Simulation summary

compound & symmetry & system & measured & functional & remark & result \\
\hline
As$_{16}$S$_{17}$ & P1 & - & - & DD-r2SCANH with spin-orbit coupling & - & computed band gap 2.99 eV \\
L21 InAu$_{2}$Sc & - & (110) surface & - & RPBE & - & RPBE adsorption energy of H 0.20 eV; ΔE$_{ads}$(CO) at the RPBE level -0.67 eV; ΔE_H* − ΔE_CO* from RPBE 0.87 eV \\
MoF$_{3}$ & R$\bar{3}$c & (01$\bar{1}$2) surface & - & r2SCAN+rVV10 & - & ionization potential (IP) 5.75 eV \\
Sc31IrAg32 & Im-3m & - & - & r2SCAN meta-GGA & - & computed band gap 0.00 eV \\
Ti$_{8}$N$_{5}$ & R$\bar{3}$m & - & - & r2SCAN meta-GGA & - & mass per unit volume 5.04 g cm⁻³; formation energy ΔE$_{cp}$ relative to the most competing phases 25 meV/atom; cohesion energy 6.32 eV/atom; DOS at E$_{F}$ 0.61 per eV per atom \\
YSrO & C2/m & (100) surface & - & r2SCAN+rVV10 & - & work function φ 3.06 eV \\
TaBa$_{2}$O$_{5}$ & Pnma & (001) surface & - & r2SCAN meta-GGA & - & adsorption energy E$_{ads}$ of H$_{2}$O on a surface metal or metalloid cation -0.87 eV; adsorption energy E$_{ads}$ of CO on a surface metal or metalloid cation -0.26 eV; adsorption energy difference (CO minus H$_{2}$O) at a metal or metalloid cation site 0.61 eV \\
4H-SiC & - & - & SiC (R3m): volume 10.33 Å³/atom (diffraction) & r2SCAN meta-GGA & - & atomic volume 10.3 Å^3/atom \\
Ga$_{3}$Ba$_{3}$N$_{5}$ & C2/c & - & - & HSE06 hybrid DFT & - & computed band gap 2.60 eV \\
AuPd$_{7}$ & Fm$\bar{3}$m & (100) surface & - & r2SCAN meta-GGA & - & surface energy σ 1.68 J/m² \\
Mn$_{3}$Ge$_{5}$Br$_{16}$ & Cm & - & - & r2SCAN meta-GGA & - & atomic volume 31.6 Å^3/atom \\
CdCsP & P4/nmm & - & - & r2SCAN meta-GGA & - & formation energy of the most stable exchange antisite pair 2.75 eV \\
HgCu$_{2}$SiTe$_{2}$Se$_{2}$ & C2 & Na$_{\mathrm{i}}$ defect & - & the study of a defect (r2SCAN+rVV10, against HSE06's band edges) & - & defect formation enthalpy at mid-gap E$_{F}$ under the growth conditions most favourable to the defect 1.48 eV; formation energy of the interstitial with the Fermi level at midgap, referenced to the pure element -0.52 eV \\
GaSrGe & P6$_{3}$/mmc & (10$\bar{1}$4) surface & - & r2SCAN meta-GGA & on (10−14), N next to Sr, H to Ge and Sr & ΔE‡_diss(NH$_{3}$*, r²SCAN) 1.05 eV; NH$_{3}$ dissociation barrier starting from the gas-phase molecule at the r2SCAN level 0.25 eV; E$_{TS}$ for NH$_{3}$ dissociation in r2SCAN 0.253 eV \\
Ag7Cd4InGe4S16 & P1 & - & - & r2SCAN meta-GGA & - & bulk modulus 53 GPa \\
AuRbSe & Cmcm & - & - & r2SCAN+rVV10 & - & mass per unit volume 6.40 g cm⁻³; formation energy ΔE$_{cp}$ relative to the most competing phases -43 meV/atom; cohesion energy 3.26 eV/atom \\
Ca2ZnSi2O7 & P-421m & - & - & r2SCAN+rVV10 & - & G 42 GPa; elastic modulus (E) 111 GPa \\
TlBO$_{3}$ & R$\bar{3}$c & - & - & HSE06 hybrid DFT & - & atomic volume 11.4 Å^3/atom \\
OsReTi$_{2}$ & Fm$\bar{3}$m & - & - & r2SCAN+rVV10 & - & bulk modulus 259 GPa \\
Ta3Si4 & I4/mmm & elements: metals & - & r2SCAN meta-GGA & - & formation energy of the most stable exchange antisite pair 2.16 eV \\
AgIn31Sn16S16 & P2 & - & - & r2SCAN+rVV10 & - & bulk modulus 45 GPa \\
Sc$_{5}$Ge$_{2}$ & C2/c & (110) surface & - & r2SCAN meta-GGA & - & surface energy σ 1.38 J/m² \\
double perovskite Ca$_{3}$TeO$_{6}$ & - & (011) surface & - & r2SCAN meta-GGA & - & surface energy σ 1.30 J/m² \\
CdHg$_{2}$TeSe$_{2}$ & Cmc2$_{1}$ & - & - & HSE06 with spin-orbit coupling & - & valence-band-edge valley splitting calculated with HSE06 0.000 meV; offset of the smallest direct gap above the band gap from the HSE06 hybrid functional with spin-orbit interaction 0.00 eV \\